[PBEsol] Ta₅NbN₆ [Cm, #8], uniaxial [100] strain of +2%: lattice constant a = 10.36 Å, lattice constant b = 5.774 Å, lattice constant c = 5.183 Å, density = 13.21 g/cm³, mean distance to the nearest neighbour = 2.079 Å, shortest distance from Nb to its first shell of neighbours = 2.164 Å
[HSE06@PBE] K₂SrH₂Br₂ [P4/mmm, #123], pressure: 4 GPa: calculated smallest direct gap = 3.890 eV
[revTPSS] ε-TaN [P6̄2m, #189]: density of states within about 0.2 eV of the Fermi level = 0.095 states/eV per atom
[PBE] RuCu₃ [Cmmm, #65]: mean Fermi velocity = 5.048 10⁵ m/s
[r2SCAN] In2AlAs3 [I-4m2], -1% uniaxial strain along [110]: lowest optical phonon at the zone centre (negative if imaginary) = 53.69 cm⁻¹
[PBEsol] AlPO₄ [P4̄2₁m, #113]: energy of formation = -2.3 eV per atom [observed: AlPO4 (phase not stated): formation enthalpy -1733 kJ/mol (298 K)]
[PBEsol] AuPd₃Sn₄ [C2/m, #12]: energy of formation = -0.4 eV per atom
[PBE] CaNi₂Cd₃ [Cmcm, #63]: lattice constant a = 9.496 Å, lattice constant b = 8.912 Å, lattice constant c = 5.572 Å
[PBE+U] CoNiTi₂O₆ [R3, #146]: net moment = 0.0 μB per atom
[PBE+D3] CuZnAs [F4̄3m, #216]: density of states within about 0.2 eV of the Fermi level = 0.115 states/eV per atom
[PBE] HfNiGe [Pnma, #62]: net moment = 0.0 μB per atom
[PET-OMat-S (machine-learned potential)] InNbS4 [R-3m]: energy of formation = -0.5 eV per atom
[LDA] GaB2As2Sb [P3m1]: energy of formation = 0.2 eV per atom
[PBEsol] Mg₃B₂O₆ [Pnnm, #58], biaxially strained by -4.5% in the (010) plane: longest distance from B to its first shell of neighbours = 1.385 Å, strain normal to the (010) plane = 3.142 %
[SevenNet-l3i5 (machine-learned potential)] Ba₂AgSb [Fm3̄m, #225], biaxially strained by +1.5% in the (001) plane: lowest optical phonon at the zone centre (negative if imaginary) = 52.83 cm⁻¹
[PBE+D3(BJ)] Sb₂SeTe₂ [R3m, #160]: lattice constant a = 4.194 Å, lattice constant c = 29.09 Å, density = 6.494 g/cm³, mean distance to the nearest neighbour = 2.954 Å, shortest distance from Te to its first shell of neighbours = 2.984 Å, longest distance from Te to its first shell of neighbours = 3.173 Å
[PBEsol] dolomite-type BaB₂SnO₆: calculated band gap = 3.7 eV
[r2SCAN] YSc2N3 [Cmcm] (remark: doubtful): mean electronic relative permittivity = 6.719
[LDA] Pt₂GeSi [Pmn2₁, #31]: density of states within about 0.2 eV of the Fermi level = 0.236 states/eV per atom
[PBEsol] TiO2 [Fd-3m] (remark: doubtful): hole mass (harmonic mean over directions) = 1.289 m_e [observed: TiO2 (anatase, I41/amd): hole mass 0.8 m_e (298 K)]
[r2SCAN] ScTaPd₂Pb₂ [R3m, #160] (remark: doubtful: it includes the strain energy of another functional's geometry): energy of formation = -0.4 eV per atom
[PET-OMat-S (machine-learned potential)] GeTiCSn [Pmm2, #25] (remark: without LO-TO splitting): top optical phonon = 578 cm⁻¹
[LDA] ZrTiSi₂ [Pmn2₁, #31], under uniaxial strain of +3% in the [100] direction, other dimensions fixed: density of states within about 0.2 eV of the Fermi level = 0.312 states/eV per atom
[MACE-MPA-0 (machine-learned potential)] Heusler MnPd₂Sb, uniaxial [001] strain of +0.8%: volume = 17 Å³ per atom [observed: unstrained MnPd2Sb (Fm-3m): volume 16.57 Å³/atom (diffraction)]